formula  symmetry  system  observed  functional  calculated band gap [eV]
TiZrGe  Ima2  on the lattice of TiNbGe  -  rev-vdW-DF2  0.00
indium monotelluride (InTe)  Pnnm  -  InTe (I4/mcm): band gap = 0.22 eV (polycrystal, optical absorption)  HSEsol  0.00
TiRh<sub>2</sub>Ga  P4/mmm  -  -  HISS  0.00
fluorite calcium fluoride  -  +3.38% shear strain between [001] and [110]  unstrained CaF2 (fluorite, Fm-3m): band gap = 12.0 eV  vdW-DF  7.09
B<sub>4</sub>AlSb<sub>3</sub>As<sub>2</sub>  Imm2  +2.25% uniaxial strain along [001]  -  SCAN+rVV10  0.00
Ca<sub>2</sub>BiSbO<sub>6</sub>  R-3  -  -  r²SCAN  3.12
MoSTe  P-6m2  -  -  HISS  0.00
W<sub>2</sub>IrCo  I4/mmm  -  -  PBEsol+DMFT  0.00
Pd<sub>3</sub>Cu<sub>5</sub>  Cmmm  -  -  HSEsol  0.00
scheelite-type hafnium germanate  -  -1.2% uniaxial strain along [100]  -  HSE06  6.19
wurtzite AlN  P63mc  -  band gap = 6.2 eV (2H, 300 K)  r²SCAN+rVV10  4.87
strontium peroxide (SrO<sub>2</sub>)  Immm  +2% uniaxial strain along [100], other dimensions held  -  DD-r²SCANH  5.98